Ac2Lu2Te5S (Cm, no. 8), (010)-plane biaxial strain: -0.8% by HSE06 → calculated bandgap energy 0.69 eV
K2AuAgS2 (C2/m, no. 12) by r²SCAN+D3(BJ) → calculated bandgap energy 1.80 eV
GaAl6Sb4As3 (R3m, no. 160) by N12-SX → calculated bandgap energy 1.10 eV
Lu2PbI2 (R-3m), -0.75% biaxial strain in the (0001) plane by BEEF-vdW (remark: doubtful: the gap is so narrow that the bands may be crossed or inverted) → calculated bandgap energy 0.14 eV
LaAuO (P4/nmm) by B3LYP → calculated bandgap energy 0.97 eV
Ag2Zn2In2Te3Se3 (P1, no. 1) by LDA → calculated bandgap energy 0.00 eV
Co2NiRu5 (I4/mmm, no. 139) by optB86b-vdW → calculated bandgap energy 0.00 eV
BaSrLa2Au4Sn4 (C2/m, no. 12) by PBEsol → calculated bandgap energy 0.00 eV
hexagonal boron nitride, at p = 6 GPa by HSE06 → calculated bandgap energy 5.40 eV [expt.: BN (hexagonal, P63/mmc) at ambient pressure: band gap = 6.0 eV (direct)]
GeBi4Te7 (P-3m1, no. 164), [1-100], [0001] shear strain component = +3% by HSE06 → calculated bandgap energy 0.93 eV [expt.: unstrained GeBi4Te7 (P-3m1): band gap = 0.21 eV (powder, temperature dependence of resistivity in the intrinsic region)]
InAl2GaAsSb3 (Pm, no. 6) by PBEsol (remark: doubtful: the gap is so narrow that the bands may be crossed or inverted) → calculated bandgap energy 0.13 eV
copper aluminum disulfide (P-4m2, no. 115) by DSH → calculated bandgap energy 3.45 eV [expt.: CuAlS2 (chalcopyrite, I-42d): band gap = 3.5 eV]
SnZnSe2 (R3m, no. 160), keeping the SnZnS2 lattice by r²SCAN+rVV10 → calculated bandgap energy 0.50 eV
RbKLi2Se2 (P4mm, no. 99), keeping the RbKLi2S2 lattice by WC → calculated bandgap energy 2.84 eV
Sn2TaNbO7 (Cm), +3% uniaxial strain along [001] by PBEsol → calculated bandgap energy 1.64 eV
Zr3PbO8 (P-43m, no. 215) by PBE0 → calculated bandgap energy 4.65 eV